First-principles data

Task: estimate the DFT-PBEsol result for a Ge$_{\mathrm{N}}$ center in InN (substitution level 1/18) (remark: doubtful).
Answer: net spin moment of the cell 0.182 μB and largest spin moment on one atom 0.029 μB

Q: What does MACE-MPA-0 (machine-learned potential) give for a (11$\bar{2}$0)-oriented MoNbN$_{2}$ surface (No. 194) (7.2 Å thick layer)?
A: The surface energy is 2.25 J/m².

Q: What does PET-OMat-S (machine-learned potential) give for the (10-10) surface of dhcp Co (P63/mmc) (8.6 Å film)?
A: The surface energy is 2.27 J/m².
Experiment gives Co (phase not stated) a mean surface energy of 2.282 J/m² (high temperature, printed temperature unit doubtful).

Q: What does PET-MAD-S 1.6 (machine-learned potential) give for a (100)-oriented MoW$_{2}$Nb$_{2}$ surface (No. 12) (19.4 Å thick layer)?
A: The surface energy is 2.85 J/m².

Q: What does DFT-PBE give for an isolated sheet of Hf$_{4}$SeS$_{7}$ (remark: doubtful: it includes the strain energy of another functional's geometry)?
A: The energy of mixing from HfSe2 and HfS2 as such sheets is 0.068 meV/atom.

Task: estimate the rigid-ion Morse (force field) result for Al$_{5}$CuO$_{8}$ (No. 53).
Answer: shear modulus (Hill average) 116.5 GPa, Young's modulus (Hill average) 303.2 GPa and highest zone-centre vibration of the computed cell 939.4 cm⁻¹

Task: estimate the DFT-PBEsol result for Pt$_{4}$TeS$_{3}$Se$_{4}$ (No. 156).
Answer: lattice constant a 7.430 Å and lattice constant c 4.982 Å

Task: estimate the DFT-PBEsol result for a (010)-oriented BiSbSe$_{3}$ surface (No. 9) (14.9 Å thick layer).
Answer: electron affinity 4.18 eV

Task: estimate the HSE06@PBE result for 3R-GaSe.
Answer: calculated smallest direct gap 1.363 eV
In experiments on it, the band gap is 2.1 eV (Photoluminescence).

Q: What does SevenNet-0+D3(BJ) (machine-learned potential) give for a neutral Zn$_{\mathrm{Se}}$ center in ZnSe (Zn-rich environment, 32 atoms per supercell)?
A: The defect formation energy is 1.88 eV.

Q: What does DFT-PBEsol give for a (001)-oriented ScInO$_{3}$ surface (No. 12) (6.6 Å thick layer)?
A: The mean distance to the nearest neighbour is 2.089 Å, the distance between the film's outermost nuclei is 4.361 Å and the shortest distance between two atoms is 2.041 Å.

Task: estimate the DFT-PBEsol result for a (100)-oriented Al$_{2}$CuCo surface (No. 31) (8.3 Å thick layer).
Answer: mean distance to the nearest neighbour 2.413 Å, distance between the film's outermost nuclei 6.797 Å and shortest distance between two atoms 2.341 Å

Q: What does DFT (LDA) give for Ba2Sr2IrRhO8 (Amm2)?
A: The density of states within about 0.4 eV of the Fermi level is 0.485 states/eV per atom, the spin polarisation near the Fermi level is -7.71 % and the largest spin moment on one atom is 0.308 μB.

Task: estimate the DFT-PBEsol result for Zr$_{2}$LaKO$_{6}$ (No. 121).
Answer: hole mass (harmonic mean over directions) 1.289 m_e

Q: What does HSE06@PBE give for an isolated sheet of PdSeO$_{3}$ (No. 11) (thickness 1 layer)?
A: The calculated band gap is 2.58 eV.
As measured, PdSeO3 (P21/m) has an optical gap of 2.71 eV (nanostructure, 2 layers, UV-vis absorption).

Q: What does PET-OMat-S (machine-learned potential) give for a neutral V$_{\mathrm{In}}$ center in InKTe$_{2}$ (No. 140) (32-atom supercell, referenced to the pure elements)?
A: The defect formation energy is 3.39 eV.

Q: What does DFT-PBE give for a (0001)-oriented TlMo$_{3}$Te$_{3}$ surface (No. 176) (9.1 Å thick layer)?
A: The electron affinity is 4.30 eV.

Task: estimate the DFT-PBE result for a (11$\bar{2}$0)-oriented Pb$_{2}$SSe surface (No. 166) (8.6 Å thick layer).
Answer: ionization potential 4.69 eV

Task: estimate the DFT-PBEsol result for a (11$\bar{2}$0)-oriented Ga$_{2}$NAs surface (No. 160) (3.6 Å thick layer).
Answer: ionization potential 4.61 eV

Q: What does DFT-r2SCAN give for AlGaNi$_{2}$ (No. 225)?
A: The lattice constant a is 5.735 Å, the density is 7.541 g/cm³, the mean distance to the nearest neighbour is 2.483 Å and the shortest distance between two atoms is 2.483 Å.

Task: estimate the r2SCAN+rVV10 result for a sheet of WMoO6 (Pmn21) (3 layers) (remark: doubtful).
Answer: ionization potential 8.49 eV

Task: estimate the RPBE result for the (110) surface of Cs3BrI2 (P4/mmm) (9.4 Å film).
Answer: ionization potential 4.92 eV

Q: What does DFT (LDA) give for an isolated sheet of SiH (No. 164) (5-layer stack)?
A: The ionization potential is 5.24 eV.

Task: estimate the optB88-vdW result for an Al$_{\mathrm{Cd}}$ center in In$_{2}$CdO$_{4}$ (No. 141) (substitution level 1/4).
Answer: calculated widest gap near the Fermi level 0.981 eV and calculated gap between filled and empty levels 0.000 eV

Task: estimate the rVV10 result for an isolated sheet of Ge$_{2}$Sb$_{4}$SeTe$_{7}$ (No. 8) (2-layer stack).
Answer: cleavage energy 0.47 J/m²

Q: What does PET-OMAD-S (machine-learned potential) give for Ru3Rh (Pm-3m)?
A: The transverse speed of sound in a polycrystal is 4.077 km/s and the elastic Debye temperature is 566.1 K.

Q: What does PBE+D3(BJ) give for an isolated sheet of ReMoW$_{2}$S$_{8}$ (No. 6) (2-layer stack)?
A: The work function is 4.08 eV.

Q: What does PET-MAD-S 1.6+D3(BJ) (machine-learned potential) give for Ga$_{3}$InAl$_{2}$Sb$_{6}$ (No. 8) (remark: without LO-TO splitting)?
A: The top optical phonon is 318 cm⁻¹.

Q: What does DFT-PBEsol give for a sheet of Hf3ZrS2Se4Te2?
A: The energy of mixing from Hf2SSe2Te and Zr2SSe2Te as such sheets is -0.434 meV/atom.

Q: What does DFT-PBEsol give for a (110)-oriented B1 BaSe surface (13.9 Å thick layer)?
A: The ionization potential is 3.91 eV.
In experiments on BaSe (cubic, Fm-3m), the ionisation energy is 4.7 eV (298 K, photoelectric threshold).

Q: What does DFT-PBEsol give for a Ni$_{\mathrm{Pt}}$ center in PtRh (No. 166) (doped with 12.5% nickel)?
A: The density of states within about 0.4 eV of the Fermi level is 1.546 states/eV per atom and the spin polarisation near the Fermi level is -3.34 %.

Task: estimate the PBE0@PBE result for a (11$\bar{2}$0)-oriented MgGeO$_{3}$ ilmenite surface (9.9 Å thick layer).
Answer: calculated smallest direct gap 5.132 eV
Experimentally, bulk MgGeO3 (Pbca) has an optical gap of 5.68 eV (polycrystal, 295 K, diffuse reflectance).